Simulation summary

crystal & symmetry & system & theory & remark & result & expt. \\
\hline
monoclinic ordered In$_{0.2}$Ga$_{0.8}$N & Cm & - & MACE-MPA-0 (machine-learned potential) & - & Debye temperature Θ$_{D}$ from the average sound velocity 528.0 K & - \\
monoclinic C$_{7}$H$_{8}$Te & P2$_{1}$ & - & PBEsol+D3(BJ) & doubtful & m$_{e}$* 2.51 m0 & - \\
β-Co$_{2}$P$_{2}$O$_{7}$ & - & moments aligned ↑↑↓ & DFT-LDA & - & largest local spin magnetic moment μ$_{spin}$ 2.559 μB; total energy relative to the calculation initialised with parallel magnetic moments -2.400 meV per Co atom & - \\
tetragonal Ti$_{8}$Sn & I4/mmm & - & DFT (PBEsol) & - & formation energy per atom -0.14 eV per atom & - \\
trigonal Ta$_{3}$Pt$_{3}$Cu$_{4}$ & P3m1 & - & DFT (PBEsol) & - & DOS near E$_{F}$ (about ±0.2 eV) 0.566 states/eV per atom & - \\
Ni5Si & P-62m & - & MVS & - & calculated energy gap 0.00 eV & - \\
tetragonal CoPt$_{3}$ & I4/mmm & - & PET-OMat-S (machine-learned potential) & - & elastic constant C$_{44}$ 93.39 GPa; Poisson's ratio (Hill) 0.344; polycrystalline longitudinal sound velocity 4.130 km/s; aggregate shear-wave velocity V$_{S}$ 2.013 km/s; Debye temperature Θ$_{D}$ from the average sound velocity 275.2 K & - \\
cubic KBaBi & F$\bar{4}$3m & - & DFT-LDA & - & bulk modulus B$_{0}$ 21 GPa & - \\
tetragonal Sr$_{2}$PdH$_{4}$ & I4/mmm & - & DFT-LDA & doubtful & m$_{e}$* 0.43 m0 & - \\
ScCu2Co & P4/mmm & - & DFT (PBEsol) & - & DOS near E$_{F}$ (about ±0.2 eV) 0.220 states/eV per atom; average v$_{F}$ 3.612 10⁵ m/s & - \\
YFe2S6 & P-31m & - & DFT (r2SCAN) & - & magnetic moment per atom 0.49 μB per atom & - \\
fct CoPt & - & - & WC & - & cell volume per atom 13.0 A^3/atom & volume 13.34 Å³/atom (diffraction) \\
orthorhombic ordered CuTe$_{0.5}$S$_{0.5}$ & Cmc2$_{1}$ & - & DFT (r2SCAN) & - & cell volume per atom 20.7 A^3/atom & - \\
rhombohedral NbS$_{2}$ & R$\bar{3}$m & - & PBEsol+DMFT & - & largest persistent d-electron local moment in the paramagnet 0.148 μB; largest instantaneous d-shell moment m$_{inst}$ 1.675 μB; QP mass enhancement 1.116 & - \\
monoclinic TlNbOBr$_{4}$ & C2 & +1.6% (010) biaxial strain, out-of-plane dimension fixed & SCAN & - & calculated energy gap 1.44 eV & - \\
tetragonal KHBr$_{2}$ & I4/mcm & - & DFT (r2SCAN) & - & cell volume per atom 27.7 A^3/atom & - \\
antifluorite Li$_{2}$Te & - & - & DFT (PBEsol) & - & Poisson's ratio (Hill) 0.219; polycrystalline longitudinal sound velocity 3.863 km/s; aggregate shear-wave velocity V$_{S}$ 2.317 km/s; Debye temperature Θ$_{D}$ from the average sound velocity 271.1 K & - \\
tetragonal ScSF & P4/nmm & - & B3PW91 & - & calculated energy gap 2.08 eV & - \\
trigonal PbFe$_{2}$Cl$_{6}$ & P$\bar{3}$1m & - & DFT (PBEsol) & without LO-TO splitting & highest Γ-point phonon frequency 263 cm^-1 & - \\
trigonal Ru$_{2}$IrO$_{6}$ & P$\bar{3}$m1 & - & PBEsol+DMFT & - & largest persistent d-electron local moment in the paramagnet 0.100 μB; largest instantaneous d-shell moment m$_{inst}$ 1.275 μB; QP mass enhancement 1.082 & - \\
orthorhombic Mg$_{2}$Pb$_{3}$Se$_{4}$Te & Imm2 & - & AK13 & - & calculated minimum vertical band gap 2.167 eV & - \\
monoclinic Y$_{4}$ZnPdAu$_{2}$Al$_{8}$ & Cm & uniaxial strain ε = +1.5% along [001] & DFT (r2SCAN) & - & maximum first-shell Zn–neighbour separation r$_{max}$ 3.101 angstrom; average Poisson strain -0.345 % & - \\
tetragonal Ba$_{2}$Y$_{2}$Si$_{2}$O & I4/mmm & - & rMS-RPBEl & - & calculated energy gap 0.00 eV & - \\
LiNbO3-type TiMnO$_{3}$ & - & at 10 GPa & rSCAN & - & magnetic moment per atom 0.00 μB per atom & - \\
cubic KYHfTiO$_{6}$ & F$\bar{4}$3m & at 4 GPa & MS1 & - & cell volume per atom 12.4 A^3/atom & - \\
ordered Cs$_{1.5}$Rb$_{0.5}$KP & P3m1 & - & HSEsol & - & calculated energy gap 0.62 eV & - \\
tetragonal Ti$_{2}$IrPtNi$_{2}$Zn$_{2}$ & P$\bar{4}$m2 & - & DFT (r2SCAN) & - & density 11.22 g cm⁻³; mean nearest-neighbour (NN) spacing 2.594 angstrom; unit cell dimension a 4.322 angstrom; unit cell dimension c 5.794 angstrom; mean bond length between the Zn site and its 8 nearest neighbours 2.602 angstrom & - \\
tetragonal UPdAs$_{2}$ & P4/nmm & - & DFT (PBEsol) & - & DOS near E$_{F}$ (about ±0.2 eV) 1.454 states/eV per atom; spin polarisation in the vicinity of the Fermi level 77.02 %; largest local spin magnetic moment μ$_{spin}$ 1.214 μB & ordered moment 1.69 μB (for U, 8.7 K, neutron diffraction) \\
rhombohedral Ta$_{2}$W$_{3}$Mo$_{2}$ & R$\bar{3}$m & -1% (0001) biaxial strain & PET-MAD-S 1.6 (machine-learned potential) & - & cell volume per atom 16.2 A^3/atom & - \\
monoclinic Sc$_{4}$GaSeS$_{2}$ & P2/m & - & DFT (PBEsol) & - & DOS near E$_{F}$ (about ±0.2 eV) 0.425 states/eV per atom; G$_{VRH}$ 52.20 GPa; VRH Young's modulus 131.8 GPa; Poisson's ratio (Hill) 0.262; polycrystalline longitudinal sound velocity 6.056 km/s; aggregate shear-wave velocity V$_{S}$ 3.437 km/s & - \\
rhombohedral Au$_{3}$NbSeTe$_{3}$ & R3m & - & hybrid DFT (HSE06) & - & formation energy per atom -0.38 eV per atom & - \\
GeZrO3 & Pm-3m & - & rev-vdW-DF2+U & - & optical transition energy (median) 4.347 eV & - \\